DFT results

According to DFT-PBEsol, BiTaO4 (I41/amd) (-2% uniaxial strain along [001]) has a volume per atom of 16 Å^3/atom. Measurements on unstrained BiTaO4 (Pnna) find a volume of 13.72 Å³/atom (diffraction). At the DFT (LDA) level, SnGeS2 (Cm) (-1.5% biaxial strain in the (001) plane) shows a volume per atom of 21 Å^3/atom. According to DFT (LDA), TiZr₂SSe₅ (Cm) (at p = 4 GPa) has a volume per atom of 20 Å^3/atom. At the DFT-PBEsol level, Al₃RhRu₄Ti₂ (P4mm) (-2.25% biaxial strain parallel to (110)) shows a volume per atom of 13 Å^3/atom. According to Stillinger-Weber (force field), CdZnSeTe (R3m) has a volume per atom of 28 Å^3/atom. According to PET-OMat-S (machine-learned potential), Nb₂TiWO₈ (Pm) (-1% [001] uniaxial strain) has a volume per atom of 12 Å^3/atom. According to RPBE, nickel has a volume per atom of 11 Å^3/atom. In experiments on Ni (Fm-3m), the volume is 10.94 Å³/atom (293 K, diffraction). According to DFT-PBE, Zr₂Si₃CGe₄ (R3m) has a volume per atom of 18 Å^3/atom. At the DFT (LDA) level, Pb₄Te₃Se (Pm3̄m) (-2% [110] uniaxial strain) shows a volume per atom of 31 Å^3/atom. At the DFT-PBE level, β-tin nitride shows a volume per atom of 17 Å^3/atom. At the DFT-PBE level, rhombohedral aluminum carbide (-2% [0001] uniaxial strain) shows a volume per atom of 11 Å^3/atom. When unstrained Al4C3 (R-3m) is measured, the volume is 11.42 Å³/atom (diffraction). At the DFT (LDA) level, ideal β-cristobalite germanium dioxide shows a volume per atom of 20 Å^3/atom. In experiments on GeO2 (P42/mnm), the volume is 9.26 Å³/atom (diffraction). According to DFT-PBEsol, TiGe₃O₈ (C2/m) (+1% biaxial strain parallel to (010)) has a volume per atom of 10 Å^3/atom. According to rVV10, FeTiI₆ (R3) has a volume per atom of 35 Å^3/atom. At the DFT-r2SCAN level, rock-salt scandium monosulfide (+0.75% biaxial strain parallel to (110)) shows a volume per atom of 18 Å^3/atom. Experiment gives unstrained ScS (Fm-3m) a volume of 17.23 Å³/atom (diffraction). At the DFT-PBE level, NiPtGeSi (Pmn2₁) (+2.4% biaxial strain parallel to (100)) shows a volume per atom of 15 Å^3/atom. At the rVV10 level, GeSc₂Te₄ (R3m) shows a volume per atom of 30 Å^3/atom. At the PBE+rVV10L level, Mo₂WTaSi₈ (Cmm2) (at p = 3 GPa) shows a volume per atom of 14 Å^3/atom. According to AM05, Hf₃CN₂ (C2/m) has a volume per atom of 12 Å^3/atom. At the r²SCAN+D3(BJ) level, Ta₂Hf₃Se₈Te₂ (P3m1) (at p = 2 GPa) shows a volume per atom of 24 Å^3/atom. At the PET-OMat-S (machine-learned potential) level, NiCoFe (I4mm) shows a volume per atom of 11 Å^3/atom. According to MACE-MPA-0 (machine-learned potential), L21 AlFeCo₂ has a volume per atom of 12 Å^3/atom. At the DFT (LDA) level, ZnAlInO₄ (R3m) shows a volume per atom of 11 Å^3/atom. According to DFT-PBE, HoDy4V2B6 (R-3m) has a volume per atom of 16 Å^3/atom.